At the DFT (PBEsol) level, PbCa₂SrTe₃Se (#6) shows a hole effective mass (harmonic mean over directions) of 0.520 m₀, an arithmetic mean of the Voigt and Reuss shear moduli of 23.96 GPa, a VRH-averaged elastic modulus E of 60.26 GPa, a highest Γ-point phonon frequency of the simulation cell of 206.0 cm^-1, an enthalpy of mixing ΔH_mix from the P2/m end members SrCa₂PbTe₄ and SrCa₂PbSe₄ of 19.02 meV/atom and a ν (Hill average) of 0.258.
According to M06-SX, Al₃Ga₂N₅ (#44) (at 15 GPa) has a calculated direct band gap of 4.987 eV. Experimentally, Al3Ga2N5 (alloy, P63mc) has a band gap of 5.0 eV (film, 10 K, band-edge photoluminescence peak).